{"formula": "WC-type NbN", "sg": "P-6m2, #187", "case": "[11-20] axis strained uniaxially by +1%", "expt.": "unstrained NbN (P-6m2): volume = 10.44 Å³/atom (diffraction)", "xc": "DFT (PBEsol)", "volume [Å³ per atom]": 10.7}
{"formula": "AlH3", "sg": "R-3c, #167", "case": "at p = 4.5 GPa", "expt.": "AlH3 (Pnnm) at ambient pressure: volume = 9.52 Å³/atom (293 K, diffraction)", "xc": "DFT-LDA", "volume [Å³ per atom]": 7.1}
{"formula": "AuCu3-type LaBi3", "xc": "r2SCAN meta-GGA", "volume [Å³ per atom]": 31.5}
{"formula": "HfZr2TiN4", "sg": "P4/mmm, #123", "xc": "DFT (PBE)", "volume [Å³ per atom]": 11.5}